Calculated properties

At the AM05 level, B4As3Sb (space group Cm) (biaxially strained by -2% in the (001) plane) shows a volume per atom of 14.4 Å³ per atom.

At the DFT (LDA) level, beta-nickel monoaluminide shows a volume per atom of 11.4 Å³ per atom. Measurements on it find a volume of 11.96 Å³/atom (diffraction).

According to DFT-PBE, Cd3S2Te (space group P3m1) (biaxially strained by -3% in the (0001) plane) has a volume per atom of 27.9 Å³ per atom.

According to DFT-PBEsol, WReO6 (space group P4/mmm) (at 8 GPa) has a volume per atom of 13.2 Å³ per atom.